We ran r²SCAN on the neutral point defect V_O in rhombohedral CaHf(BO3)2 [R-3] (in the oxygen-rich limit) and found that its defect formation energy is 6.8 eV.

We ran r²SCAN on the (0 0 1) surface plane of orthorhombic Hf-Cu compound Hf7Cu10 [Cmce] and found that its surface energy is 2.0 J/m2.

When BaAs2S4 [P21/c] is calculated with r2SCAN+rVV10, the density is 3.97 g/cm³, the energy above competing phases is -2 meV/atom and the cohesive energy is 3.85 eV/atom.

We ran r2SCAN+D4 on the (1 0 0) surface plane of monoclinic HfTaSe4 (hafnium tantalum selenide) [C2/m] and found that its surface energy is 0.1 J/m2.

When delafossite AgScO2 [R-3m] is calculated with r²SCAN, the energy of formation is -2.5 eV/atom.

When the (1 3 1) surface plane of monoclinic Ca5ZnO6 (calcium zinc oxide) [C2/m] is calculated with r²SCAN (remark: with the H2O split), the adsorption energy of H2O on a metal or metalloid ion is -1.36 eV and the adsorption energy of H2O on a metal or metalloid ion less that of NH3 is -0.79 eV.

We ran HSE06 on hübnerite (manganese tungstate) and found that its calculated band gap is 3.1 eV.

We ran HSE06 on Cs4Fe2O5 [C2/c] and found that its energy of formation is -1.6 eV/atom.

We ran HSE06+D3 on trigonal Ge2Sb2Se5 [P-3m1] and found that its net moment is 0.0 μB/atom.

When hexagonal Y12Re5C15 (yttrium rhenium carbide) [P-62m] is calculated with r²SCAN, the volume is 16 Å³/atom.

When trigonal BaNiTeO6 [P312] is calculated with HSE06, the calculated band gap is 3.2 eV.

When hexagonal Mg3Zr5C (magnesium zirconium carbide) [P6_3/mcm] is calculated with r²SCAN, the volume is 21 Å³/atom.

We ran RPBE on the (1 0 1) surface plane of orthorhombic U-Co-Ni compound UCoNi [Imma] and found that its adsorption energy of C by RPBE is 2.454 eV.

We ran r²SCAN on the (1 0 0) surface plane of cubic Ag3Sn2Ge3P6 [I-43m] and found that its surface energy is 0.8 J/m2.

We ran HSE06 on LaHBr2 [P63/mmc] and found that its calculated band gap is 4.9 eV.

We ran a hydrogen-like model (on r2SCAN+rVV10's band mass) on the point defect Hf_Bi in monoclinic BiS2 (bismuth disulfide) [C2/m] (remark: a hydrogen-like estimate) and found that its defect's donor level, below the conduction-band bottom is 0.00 eV and its defect's deepest level, from the nearer band edge is 0.00 eV.

When the (1 0 1) surface plane of tetragonal Ho-Tl-Ga compound Ho5Tl2Ga [I4/mcm] is calculated with r²SCAN, the surface energy is 1.1 J/m2.

When the (21-30) surface plane of hexagonal Ta-Au-Al compound Ta2AuAl3 [P6_3/mmc] is calculated with r²SCAN, the surface energy is 2.0 J/m2.

When tetragonal SrTaO2N (strontium tantalum oxynitride) [P4/mmm] is calculated with HSE06, the calculated least direct gap is 1.62 eV and the calculated band gap with spin-orbit coupling is 1.50 eV. Experiment gives SrTaO2N (I4/mcm) a band gap of 2.1 eV. Experiment gives SrTaO2N (tetragonal perovskite, I4/mcm) a band gap of 2.1 eV (powder, diffuse reflectance).

When monoclinic Co-Ga compound Co5Ga [C2/m] is calculated with r²SCAN, the energy of formation is 0.0 eV/atom.

When CaCd15Zn8Se16S8 [P1] is calculated with HSEsol, the net moment is 0.0 μB/atom.

We ran r²SCAN on monoclinic La2C2F [C2/m] and found that its bulk modulus is 63 GPa.

We ran r2SCAN+rVV10 on the (1 0 2) surface plane of orthorhombic NdAsTe [Pnma] and found that its surface energy is 0.9 J/m2.

We ran r²SCAN on the (01-11) surface of Ta4W2Mo3 [P-3m1] and found that its surface energy is 3.3 J/m2.

When MgTa11Si24 [C2] is calculated with r²SCAN, the bulk modulus is 184 GPa.

When monoclinic Cu2GeS3 [Cc] is calculated with an optimally tuned hybrid with spin-orbit coupling, the calculated band gap is 1.2 eV. When Cu2GeS3 (Cc) is measured, the band gap is 1.65 eV (powder, 295 K, quantum-efficiency edge).

We ran r2SCAN+rVV10 on orthorhombic indium monosulfide and found that its volume is 24 Å³/atom. Experiment gives InS (Pnnm) a volume of 23.29 Å³/atom (diffraction).

We ran r²SCAN on Nb5W3 [Cmmm] and found that its volume is 17 Å³/atom.

We ran r2SCAN+rVV10 on half-Heusler LuPdBi [F-43m] and found that its shear modulus is 44 GPa and its Young's modulus is 114 GPa.

We ran evGW0 from r2SCAN on monoclinic CdTeI [C2/m] and found that its least direct gap by evGW0 is 2.54 eV.

When orthorhombic TaSb3O7 [C222_1] is calculated with HSE06, the complexity factor of the electrons in HSE06 is 1.2, the electron mass in HSE06, in the lightest direction is 0.46 mₑ, the electron mass in HSE06, in the heaviest direction is 1.90 mₑ, the least vertical distance from the electrons' band to the next, near its edge, in HSE06 is 0.55 eV, the assured complexity factor of the electrons in HSE06 is 1.2 and the assured density-of-states mass of the electrons in HSE06 is 0.80 mₑ.

When rhombohedral V5Al2C3 (vanadium aluminum carbide) [R-3m] (compare: mixture) is calculated with RPBE, the band gap in RPBE is 0.00 eV.